Calculated properties

thortveitite-type Ca2As2O7 (C2/m) by derived from r2SCAN and from AFQMC on cohesion (with the RPA's size correction) -> cohesive energy by AFQMC per volume 0.3444 eV/Å³
LaMoO4 (C2/c), compare: mixture by GGA-PBEsol -> band gap in PBEsol 0.00 eV
Gd3InO6 (R-3), (21-31) surface by r²SCAN -> surface energy 1.25 J/m2
Cd3Ga2Se6 (R3) by r²SCAN -> magnetic moment 0.00 μB/atom
ZnNi3B4O10 (P1) by r2SCAN+U -> density 4.35 g/cm³, energy above competing phases 19 meV/atom
Na3VO4 (Pmn21) by r²SCAN -> density 2.60 g/cm³, energy above competing phases -82 meV/atom, cohesive energy 4.75 eV/atom [expt.: Na3VO4 (cubic): density = 2.722 g/cm³]
Cd3MnTe4(001) surface (Pmm2) by r2SCAN+rVV10 -> surface energy 0.54 J/m2
HgCr2S4 (Fd-3m) by r²SCAN -> largest atomic moment 2.80 μB, magnetisation 0.51 T, lead of parallel spins over the best other order 12 meV per magnetic atom [expt.: ordered moment = 2.7 μB (for Cr, 1.5 K, neutron powder diffraction), saturation moment per atom = 0.764 μB (spinel)]
HfV2H4 (I41/a) by r²SCAN -> density 8.33 g/cm³, energy above competing phases 38 meV/atom, cohesive energy 3.93 eV/atom, states at Fermi level 0.44 per eV per atom
Ba3Ge4P6 (P21/m) by DD-r2SCANH with spin-orbit coupling -> excess of the least direct gap over the band gap by DD-r2SCANH 0.02 eV
Cu3Ge (P63/mmc) by r²SCAN -> volume 12.4 Å³/atom
CaMo2O4 (I41/amd) by r2SCAN+U -> formation energy -2.35 eV/atom
CuAlSnSe4 (I-4) by AFQMC on cohesion (against r2SCAN+rVV10) -> correction by AFQMC to the cohesive energy -0.12 eV per atom
Ba3Si4P6 (P21/m) by r²SCAN -> shear modulus 34 GPa, Young's modulus 86 GPa
SrMg2P2 (P-3m1) by diffusion Monte Carlo on cohesion (with LDA's fixed nodes) -> cohesive energy by diffusion Monte Carlo 3.38 eV per atom
Ir3Sn7 (Im-3m) by r²SCAN -> volume 20.9 Å³/atom [expt.: volume = 20.45 Å³/atom (diffraction)]
LaRhTe (F-43m) by r²SCAN -> formation energy -1.27 eV/atom
tetragonal Mg2CoH5 by r²SCAN -> volume 7.9 Å³/atom
Mg2ZnS3 (Cc) by r2SCAN+rVV10 -> formation energy -1.41 eV/atom
Gd3Cu3Sb4 (I-43d) by r²SCAN -> formation energy -0.82 eV/atom
CsMgH3 (R-3m) by r²SCAN -> energy to give off H2 0.81 eV per molecule, mass that the first step gives off as H2 0.31 %
YSc2Al (Immm) by r²SCAN -> bulk modulus 61 GPa
NdNiSn (Pnma), double counting: fixed, bands: pbesol, kelvin: 600 by PBEsol+DMFT at 600 K with a fixed double counting, paramagnetic (remark: 4f levels left out; 4f moments left out) -> paramagnet's gap by DMFT 0.0 eV, mass enhancement by DMFT 1.20, electronic heat capacity coefficient γ by DMFT, per formula unit 8.0 mJ/(mol K²), paramagnet's largest lasting local moment along one axis by DMFT 0.10 μB, largest instantaneous local moment along one axis by DMFT 1.00 μB
BaSb2O6 (P-31m) by G0W0 from r2SCAN -> least direct gap by G0W0 from r2SCAN 5.79 eV, excess of the least direct gap over the band gap by G0W0 from r2SCAN 0.14 eV